Formula, Symmetry, System, experiment, Functional, Remark, Result
ScGa2Al2, I4/mmm, -, -, WC, -, density of states within about 0.2 eV of the Fermi level 0.473 states/eV per atom
Pb5STe4, R-3m, -, -, DFT-r2SCAN, -, onset of strong absorption (10 per μm) 1.618 eV; reflectance at 589 nm 61.15 %; refractive index at 589 nm 6.630; extinction coefficient at 589 nm 3.168; refractive index at 193 nm 1.277; extinction coefficient at 193 nm 1.262
ScPdNiGa, F-43m, -, -, WC, doubtful: it includes the strain energy of another functional's geometry, energy of formation -0.71 eV per atom
Co3PtCu4, P2/m, -, -, DFT-r2SCAN, -, shortest distance from Pt to its first shell of neighbours 2.579 Å; longest distance from Pt to its first shell of neighbours 2.642 Å
YRhC, P4_2/mmc, -, -, HSE12s, -, bulk modulus 148 GPa
AgGaTe2, Amm2, -2.4% uniaxial strain along [010], unstrained AgGaTe2 (I-42d): volume 29.51 Å³/atom (diffraction), DFT-r2SCAN, -, volume 30.9 Å³ per atom
Ag4AlGaB2S8, C2, -, -, SCAN+rVV10, -, hole mass (harmonic mean over directions) 0.907 m_e
CrAl, Fd-3m, "+3% biaxial strain in (110), no Poisson relaxation", -, DFT (LDA), doubtful: the gap is so narrow that the bands may be crossed or inverted, computed smallest direct gap 0.428 eV
CuAsN2, I-42d, -, -, PBEsol+D3, -, volume 11.1 Å³ per atom
HoY2O4I, P4/mmm, -, -, DFT-PBEsol, -, net moment 0.50 μB per atom
CuInBr4, C2/m, (100) plane strained biaxially by -1.2%, -, r2SCAN+D3(BJ), -, volume 26.3 Å³ per atom
Pu3Pb, P4mm, -, -, rMS-RPBEl, doubtful: it includes the strain energy of another functional's geometry, energy of formation -0.34 eV per atom
HfVS3Te, P3m1, +3% biaxial strain in the (0001) plane, -, r2SCAN+rVV10, -, net moment 0.20 μB per atom
TiSn3S8, P3m1, +1% uniaxial strain parallel to [1-100], -, rev-vdW-DF2, -, "energy relative to the unstrained cell 0.736 meV/atom; uniaxial stress, positive in tension 1.135 GPa"
SrV2MoO8, C2/m, -, -, mTASK, -, computed band gap 0.00 eV
Cr4SnS8, F-43m, moments aligned ↑↑↓↓, -, r2SCAN-L, -, net moment 0.00 μB per atom